Calculated properties

DFT-HSE06 predicts that Cs2 Ga1 Li3 O4 in Ibam has a calculated E$_{gap}$ of 5.48 eV.

DFT-HSE06 predicts that SrTa2O6 in Pbam has a calculated E$_{gap}$ of 4.69 eV. When SrTa2O6 (orthorhombic, Pnma) is measured, the band gap is 4.4 eV.

DFT-HSE06 predicts that As7 Bi24 Nb1 S48 in P1 has a calculated E$_{gap}$ of 1.43 eV.

DFT-HSE06 gives Ag2 Be1 Ge1 Se4 in I-4 a calculated E$_{gap}$ of 1.74 eV.

HSE06+D3 gives chalcopyrite cadmium germanium arsenide a calculated E$_{gap}$ of 0.71 eV. Experimentally, it has a band gap of 0.53 eV.

DFT-HSE06 predicts that SrTiO3 in R-3 has a calculated E$_{gap}$ of 5.40 eV. In experiments on SrTiO3 (perovskite, Pm-3m), the band gap is 3.3 eV.

DFT-r2SCAN predicts that WMn2P12 in C2/c has a calculated E$_{gap}$ of 0.12 eV.

DFT-r2SCAN predicts that Co1 Sc2 Zn1 in Fm-3m has a calculated E$_{gap}$ of 0.00 eV.